Computed values

trigonal BaSrCa2O2Se2 (space group P3m1) by r²SCAN+D3(BJ) -> enthalpy of formation -2.55 eV per atom
tetragonal KCuC2 (space group P4/mmm) by MACE-MPA-0 (machine-learned potential) -> mean atomic volume 22.4 Å^3/atom; vs experiment: KCuC2 (P42/mmc): volume 22.92 Å³/atom (diffraction)
Mg2Zn2SSe3 (space group R3m), on the lattice of Cd2Zn2SSe3 by PBEsol -> lowest Γ-point phonon frequency excluding acoustic modes (imaginary reported as negative) 41.44 cm^-1
Li2Be2PBi (space group P4mm) by HSE06 -> lowest Γ-point phonon frequency excluding acoustic modes (imaginary reported as negative) 81.48 cm^-1
monoclinic BaSrMo2O8 (space group Pm) by HSE06 -> density ρ 4.498 g/cc, average nearest-neighbour interatomic distance 1.879 Å, lattice parameter along the a axis 4.596 Å, cell length b 5.855 Å, lattice constant c 7.497 Å, β angle of the conventional unit cell 94.42 °
ZnSiF6 (space group R-3) by PBEsol -> mean atomic volume 11.3 Å^3/atom
tetragonal AgGa2AsSe2 (space group I-4m2) by GW (G₀W₀@HSE06) -> calculated minimum vertical band gap 1.154 eV
NaCu2VSe4 (space group P-42m) by PBEsol (remark: doubtful) -> m_h* (harmonic average over directions) 0.654 m0
ScRh2NiB (space group P4/mmm), +1.5% biaxial strain in the (110) plane by PBEsol -> lowest Γ-point phonon frequency excluding acoustic modes (imaginary reported as negative) 102.6 cm^-1
D019 Ni3In, biaxially strained by +3% in the (11-20) plane by vdW-DF -> net magnetic moment μ 0.00 μB/atom
orthorhombic LuIn2Ga2N5 (space group Imm2) by PBEsol -> bulk modulus K 150 GPa
orthorhombic GeS (space group Pnma), ε_[001] = +1.6%, uniaxial by r²SCAN+rVV10 -> E_strained − E_unstrained 0.454 meV atom⁻¹, longitudinal stress in uniaxial tension (+) or compression (−) 0.431 GPa